Computed values

compound  symmetry  system  functional  remark  result  experiment
NbWGe  P4/nmm  -  r²SCAN  -  density 11.71 g/cc; average nearest-neighbor distance ⟨dNN⟩ 2.659 Å; lattice parameter a 3.745 Å; unit cell dimension c 7.062 Å; mean bond length between the Nb site and its 5 nearest neighbours 2.681 Å  -
ErNiGa5  P4/mmm  -  PBEsol+DMFT  -  largest long-lived d-shell local moment in the paramagnetic state 0.034 μB; maximum short-time (τ = 0) d-shell moment 0.983 μB; QP mass enhancement 1.046  -
trigonal PtSSe  P3m1, no. 156  at 6 GPa  r2SCAN+D3(BJ)  -  volume change -11.61 %  -
L12 Ni3Al  -  -  HSE03  -  calculated E_gap 0.00 eV  band gap = 0 eV (Cu3Au type, a metal, no gap)
monoclinic In2AlGa2P4As  Cm, no. 8  +2.4% uniaxial strain along [100], other dimensions held  r²SCAN  -  electron effective mass m* 0.11 m_0  -
TaNb6  I4/mmm  +2.4% biaxial strain in the (001) plane  r²SCAN  doubtful  strain energy per atom 13.22 meV atom⁻¹  -
orthorhombic Hf2VNiSi4  Pmm2, no. 25  -  GGA-PBEsol  -  average DOS within approximately ±0.2 eV of the Fermi level 0.528 states/eV per atom  -
C14H24N2NiO15P4  C2/c  +2% biaxial strain in the (001) plane  HSE06  -  largest local spin magnetic moment μ_spin 1.743 μB  -
monoclinic AgCu2S2O10  C2/m, no. 12  at 2.5 GPa  r²SCAN  doubtful: a label or description may not fit the structure that was computed  V/N 11.4 A^3/atom  -
tetragonal CsCuF3  P4/mbm, no. 127  -  PBEsol+U  -  largest local spin magnetic moment μ_spin 0.775 μB  -
orthorhombic CI3F  Pnma, no. 62  at 4.5 GPa  PBEsol+D3(BJ)  -  calculated E_gap 1.62 eV  -
ZrVSi2O7  C2  spins ferromagnetic  GGA-PBEsol  -  net spin moment 0.27 μB/atom  -
monoclinic ordered Sn0.5Ge0.5  C2/m, no. 12  -  GGA-PBEsol  -  average DOS within approximately ±0.2 eV of the Fermi level 0.039 states/eV per atom  -
tetragonal Ta3WFe2  P4/mmm, no. 123  -  MACE-MPA-0 (machine-learned potential)  -  isotropic shear modulus μ (Hill approximation) 82.92 GPa; isotropic Young's modulus in the Voigt–Reuss–Hill (VRH) scheme 222.8 GPa; elastic stiffness coefficient c11 393.7 GPa; elastic stiffness coefficient c12 172.3 GPa; elastic stiffness coefficient c13 166.3 GPa; elastic stiffness coefficient c33 343.9 GPa  -
ScIn3AlN5  R3m  -  r²SCAN  -  lattice parameter a 3.427 Å; unit cell dimension c 42.25 Å; density 5.638 g/cc; average nearest-neighbor distance ⟨dNN⟩ 2.064 Å  -
NiAs-type AuSn  -  +1.5% uniaxial strain along [0001]  PBEsol+D3(BJ)+SOC  -  average DOS within approximately ±0.2 eV of the Fermi level 0.354 states/eV per atom; mean Fermi velocity ⟨vF⟩ 10.67 10⁵ m/s  -
tetragonal Nb5Mo3  P4/mmm, no. 123  at 5 GPa  SevenNet-0 (machine-learned potential)  -  V/N 17.0 A^3/atom  -
monoclinic Nb2MoO8  C2/m, no. 12  -  HSE06  -  calculated E_gap 0.79 eV  -
monoclinic PbRuO3  P21/m, no. 11  at 4 GPa  PBEsol+DMFT  -  calculated E_gap 0.38 eV  -
hP12-WB2  -  -  LDA  -  V/N 8.9 A^3/atom  volume = 8.91 Å³/atom (diffraction)
rhombohedral VCoNiSi3  R3m, no. 160  +2.25% uniaxial strain along [1-100]  MN15  -  calculated lowest direct bandgap 2.577 eV; median optical transition energy 4.558 eV  -
rhombohedral Nb3Co3Al2  R32, no. 155  -  LDA  -  calculated E_gap 0.00 eV  -
tetragonal MnN  I4/mmm, no. 139  +2% biaxial strain in the (001) plane  GGA-PBEsol  -  average DOS within approximately ±0.4 eV of the Fermi level 0.495 states/eV per atom; largest local spin magnetic moment μ_spin 2.993 μB; magnetocrystalline anisotropy energy (MAE, easy axis positive) -0.004 meV atom⁻¹; magnetocrystalline anisotropy constant K (K > 0 for an easy axis) -0.081 MJ/m³; local orbital moment on the most magnetic species -0.002 μB; strain energy per atom 10.29 meV atom⁻¹  unstrained MnN (theta-MnN, tetragonally distorted NaCl type, I4/mmm): ordered moment = 3.3 μB (for Mn, 300 K, neutron powder diffraction)
Sr2TiPbO6  R3  on the lattice of Sr2ZrPbO6  r²SCAN  -  hole effective mass (harmonic mean over directions) 2.097 m_0  -